Calculated properties

Crystal  Symmetry  Case  Functional  Remark  Result  observed
copper aluminum ditelluride  P2_1/c  -  HSE06 hybrid DFT  -  calculated minimum direct band gap 0.94 eV  CuAlTe2 (I-42d): band gap 2.18 eV (single crystal, 80 K, absorption edge from transmission and reflection)
MnFeCo2Ni2GaGe  P-4m2  -  r2SCAN meta-GGA  -  formation energy from the elements -0.28 eV atom⁻¹  -
BeAl2SiO6  Pnma  -  DD-RSH-CAM  -  calculated bandgap 10.00 eV  -
magnesium iron oxide (Mg3FeO4)  Pm-3m  -  HSE06 hybrid DFT  the magnetic order is undecided  highest magnetic moment on any atom 3.40 μ_B; magnetic polarization J 0.00 T  -
Be4TeSe3  P3m1  -  r2SCAN+rVV10  -  net magnetization 0.00 μB per atom  -
Rb2LiCuSeS  Pmm2  -  rev-vdW-DF2  -  ρ_calc 4.12 g/cm^3; formation energy with respect to competing phases 69 meV/atom  -
Li10BaLa4Al4SiO20  Cm  (10-1)-oriented surface  r2SCAN meta-GGA  -  specific surface energy 1.24 J/m2  -
lithium silver cerium fluoride (LiAg2CeF6)  Fm-3m  -  r2SCAN, with the LDA for the positron  -  defect-free positron lifetime τ_bulk 168 ps  -
MgAl4GeN6  P2_1  -  r2SCAN meta-GGA  -  net magnetization 0.00 μB per atom  -
Ta3Ru8Sn5 intermetallic  C2/m  -  r2SCAN meta-GGA  -  ρ_calc 12.38 g/cm^3; formation energy with respect to competing phases 28 meV/atom; atomisation energy per atom 5.92 eV atom⁻¹; density of states at the Fermi level 0.12 per eV per atom  -
sodium niobate  Pcca  -  r2SCAN meta-GGA  -  formation energy from the elements -2.66 eV atom⁻¹  NaNbO3 (Pbcm): formation enthalpy -1315.9 kJ/mol, or -2.7277 eV/atom (298 K)
lanthanum yttrium gallium oxide (La3Y2Ga3O12)  Ia-3d  -  r2SCAN meta-GGA  -  elastic shear modulus 63 GPa; Young modulus 165 GPa  -
lithium vanadium oxide (Li2V4O11)  C2/m  (010)-oriented surface  r2SCAN+U+rVV10  -  specific surface energy 0.37 J/m2  -
ZrGa2 intermetallic  P6_3/mmc  -  r2SCAN meta-GGA  -  formation energy from the elements -0.56 eV atom⁻¹  -
potassium zirconium tin oxide (K2Zr2SnO7)  Pnma  -  HSE06 hybrid DFT  -  calculated bandgap 4.87 eV  -
LiTi13Al26 intermetallic  Pmmm  -  r2SCAN meta-GGA  -  highest magnetic moment on any atom 0.89 μ_B; magnetic polarization J 0.02 T; magnitude of the spin polarisation P at the Fermi energy 1 %; energy gain of the FM state over the most stable alternative spin configuration 47 meV per magnetic atom  -
thulium zirconium sulfide (Tm2ZrS5)  Pnma  -  r2SCAN+rVV10  -  elastic shear modulus 52 GPa; Young modulus 132 GPa  -
orthorhombic Ca3AsN  -  -  r2SCAN+rVV10  -  compression modulus 67 GPa  -
BaAl4 intermetallic  Cmcm  -  r2SCAN meta-GGA  -  elastic shear modulus 40 GPa; Young modulus 97 GPa  -
Sc2BrF5  P4/mmm  -  r2SCAN meta-GGA  -  ρ_calc 2.91 g/cm^3; atomisation energy per atom 5.57 eV atom⁻¹  -
yttrium orthoaluminate  P6_3cm  -  r2SCAN meta-GGA  without LO-TO splitting  maximum zone-center phonon frequency (no LO-TO splitting) 859 cm^-1  -
CsAgI2  P4/nmm  -  r2SCAN+rVV10  -  average volume per atom 41.4 A^3/atom  -
Sr2Mg2Sb2Te  R-3m  -  r2SCAN+rVV10  -  ρ_calc 4.41 g/cm^3; formation energy with respect to competing phases 0 meV/atom; atomisation energy per atom 3.48 eV atom⁻¹  -
Rb2AgPbBiTe4  P3m1  neutral missing Ag atom, Ag-rich  r2SCAN+rVV10  -  formation energy 0.33 eV  -